- hexagonal intermetallic PdSn in No. 194, (10-10) surface plane, 14.1-Å-thick slab: optB88-vdW N(E) within ~0.2 eV of EF 0.540 states/eV per atom
- rhombohedral AgGaTe2 (silver gallium telluride) in No. 160, neutral tellurium-site vacancy (next to 1 Ag and 3 Ga), supercell size: 28 atoms: DFT-r2SCAN average outward breathing displacement of the defect's nearest neighbours -0.290 Å, maximum host-atom displacement 0.532 Å
- monoclinic In3Se2S2 in No. 12, (110) surface plane, 7.4-Å-thick slab: r²SCAN+rVV10 work function φ 5.07 eV
- tetragonal intermetallic Sc3Pt2Au in No. 123, copper-on-platinum substitution, substituted fraction x = 1/8: DFT-r2SCAN N(E) within ~0.4 eV of EF 0.595 states/eV per atom
- Sr2RuCuZn6 in C2/m: PET-OMat-S (machine-learned potential) average volume per atom 21.3 A^3/atom
- Pd2Ni2SnGe in P-1: DFT-r2SCAN volumetric mass density 9.792 g/cm3, ⟨dNN⟩ 2.448 Å, lattice constant a 5.197 Å, b-axis length 5.333 Å, length of lattice vector c 7.261 Å, average distance from Sn to its 9 nearest neighbors 2.617 Å
- rhombohedral Zr4NbN5 (zirconium niobium nitride) in No. 166, neutral carbon interstitial defect, supercell size: 30 atoms, reference: pure elements: r²SCAN+SOC E_form 3.82 eV
- PdTa2S4Se2 in C2/m: rev-vdW-DF2 ΔHf -0.90 eV/atom
- Mg3Pt12Ag in P4/mmm, neutral Pt vacancy (site 1 of 5), 32-atom cell: r²SCAN+SOC N(E) within ~0.4 eV of EF 0.752 states/eV per atom
- tetragonal intermetallic MgAg2Cu in No. 139, (100) surface plane, 8.0-Å-thick slab: DFT-PBEsol N(E) within ~0.2 eV of EF 0.344 states/eV per atom
- orthorhombic Pt2PdB (platinum palladium boride) in No. 63, (110) surface plane, 9.7-Å-thick slab: r²SCAN+rVV10 (remark: doubtful: it includes the strain energy of another functional's geometry) surface energy per unit area 2.06 J/m²
- orthorhombic Mg4MoW3N8 (magnesium molybdenum tungsten nitride) in No. 44: SevenNet-0 (machine-learned potential) G_Hill 56.33 GPa, Young's modulus (Voigt–Reuss–Hill average) 157.1 GPa, frequency of the highest optical mode at Γ in the computed cell 783.0 cm-1, mixing enthalpy with respect to P63/mmc MgMoN2 and P63/mmc MgWN2 -1.095 meV per atom, Poisson's ratio from the Hill-averaged bulk and shear moduli 0.395, longitudinal sound velocity vl (polycrystalline) 5.997 km s⁻¹
- tetragonal CdZn4Te5 (cadmium zinc telluride) in No. 82, (100) surface plane, 9.7-Å-thick slab: DFT-HSE06 computed smallest direct gap 2.147 eV
- tetragonal GaAl2P2As in No. 119: GFN1-xTB (tight binding) G_Hill 34.69 GPa, Young's modulus (Voigt–Reuss–Hill average) 89.02 GPa, elastic stiffness c11 122.2 GPa, elastic stiffness c12 30.07 GPa, elastic stiffness c13 52.94 GPa, elastic stiffness c33 98.91 GPa
- rhombohedral Ba2BiNbO6 (barium bismuth niobium oxide) in No. 148, neutral oxygen-site vacancy, supercell size: 30 atoms: DFT-HSE06 maximum host-atom displacement 0.665 Å
- tetragonal Hf2CoNi3Si4 (hafnium cobalt nickel silicide) in No. 115: DFT-PBEsol lattice constant a 3.701 Å, length of lattice vector c 9.618 Å
- tetragonal BeIn2SiN4 in No. 121: EV93 mh* (harmonic average over directions) 0.457 m0
- monoclinic Ag2In2SiSe6 in No. 9, titanium-on-indium substitution (site 1 of 2), substituted fraction x = 1/8: DFT-PBEsol (remark: doubtful: the moment doesn't fit the electron count, so bands are partly filled on this k-mesh) computed largest Eg near the Fermi energy 0.451 eV, computed electronic gap between occupied and empty levels 0.000 eV [lab value: undoped Ag2In2SiSe6 (Cc): band gap = 1.76 eV (100 K, optical absorption edge)]
- tetragonal intermetallic CrIr2Rh in No. 139, (100) surface plane, 3.8-Å-thick slab: DFT-PBEsol work function φ 5.26 eV
- monoclinic intermetallic Ta4W3Mo4 in No. 12, (110) surface plane, 8.9-Å-thick slab: r²SCAN+SOC work function φ 4.51 eV
- monoclinic Y6PSe3S2 in No. 12: DFT-r2SCAN average volume per atom 22.9 A^3/atom
- AuAg7 in Fm-3m, Pt substituting for Ag (next to 12 Ag), 1 in 28: DFT-r2SCAN lattice constant a 8.196 Å, average nearest-neighbor distance at the 12-coordinate dopant site 2.880 Å, per-atom volume change ΔV/V0 -0.560 %
- rhombohedral FrOsF6 (francium osmium fluoride) in No. 148, (11-20) surface plane, 12.1-Å-thick slab: DFT-r2SCAN max. atomic spin moment ms 1.674 μ_B
- monoclinic CdZn4S2Te3 in No. 8, neutral zinc-site vacancy (site 1 of 4), supercell size: 30 atoms, reference: pure elements: DFT-HSE06 (remark: doubtful: it includes the strain energy of another functional's geometry) E_form 3.44 eV